Compound	Space group	System	Functional	Remark	Volume per atom [Å3/atom]	experiment
Pb4Sb2S5Te2	R-3m	-0.8% uniaxial strain parallel to [1-100]	rev-vdW-DF2	-	27.7	-
LiSrZrNbO6	F-43m	-	LDA	-	13.1	-
Na6LiAgS4	C2/m	-	GGA-PBEsol	-	22.8	-
wurtzite GaSb	P63mc	ε_biax = -3% in the (10-10) plane	r²SCAN	-	27.6	-
Th2SbN2	I4/mmm	ε_biax = -2% in the (001) plane	CHGNet 0.3.0 (machine-learned potential)	-	22.3	unstrained Th2SbN2 (I4/mmm): volume = 22.25 Å³/atom (diffraction)
Ti3MoIrCu5	Amm2	at p = 8 GPa	vdW-DF-C09	-	12.9	-
Ir4Cd	R-3m	ε_biax = -0.75% in the (0001) plane	PET-OMat-S (machine-learned potential)	-	15.2	-
perovskite RbMnF3	Pm-3m	-	r²SCAN	-	15.1	-
ordered Ge0.25Si0.75C	R3m	at p = 20 GPa	PET-OMAD-S (machine-learned potential)	-	10.0	-
ordered Sn0.5Si0.5O2	Cmmm	-	GGA-PBEsol	-	10.0	-
NbN	Fm-3m	-	GGA-PBE	-	10.8	volume = 10.47 Å³/atom (diffraction)
wurtzite ZnSe	-	-	PBEsol+D3	-	22.3	volume = 22.39 Å³/atom (diffraction)
Al3P2As	I-4m2	-	GFN1-xTB (tight binding)	-	21.5	-
FeCoPtNi	Pmmm	-	GGA-PBE	-	12.4	-
SrCaHfZrO6	F-43m	-	MACE-MPA-0 (machine-learned potential)	-	14.3	-
simple cubic Sb	-	-	revPBE	-	30.6	volume = 31.55 Å³/atom (diffraction)
inverse perovskite Sm3InN	-	+1.5% uniaxial strain parallel to [001]	GGA-PBE	-	25.3	unstrained Sm3InN (Pm-3m): volume = 23.64 Å³/atom (diffraction)
ordered GeSe0.75Te0.25	Pm	-	r²SCAN+rVV10	-	24.9	-
TiCo	Pm-3m	-3% biaxial strain in the (001) plane	LDA	not the ground state	12.1	-
γ′-Ni3Al	Pm-3m	-	EAM (force field)	-	12.1	-
Sc3GaAl2N6	Amm2	ε_biax = -2.4% in the (100) plane	PET-OMat-S+D3(BJ) (machine-learned potential)	-	11.4	-
CaPrMn4O7	C2	-	PBE+U	-	14.5	-
In2O	Pn-3m	-	GGA-PBE	-	23.5	-
Ba2TiSnO6	P4/mmm	+1% biaxial strain in the (001) plane	MACE-MPA-0 (machine-learned potential)	-	14.0	-
Sr2NbSnO6	P4/mmm	-	GGA-PBE	-	13.9	-
ordered Sc0.5Ga0.5N	R-3m	-	PET-MAD-S 1.6 (machine-learned potential)	-	10.3	-
HfAl	Pmma	-	MACE-MPA-0 (machine-learned potential)	-	18.5	-
B3AlN2Sb2	Pmm2	-	GGA-PBEsol	-	13.4	-
VMoN2	P4/mmm	at 6 GPa	GGA-PBE	-	9.5	-
HfZrSnO6	P3m1	-	PET-OMAD-S (machine-learned potential)	-	10.8	-
CaPbHf2O6	Pmm2	-	MACE-MPA-0 (machine-learned potential)	-	14.3	-
HfPd	Cmcm	-	PET-OMAD-S (machine-learned potential)	-	18.1	-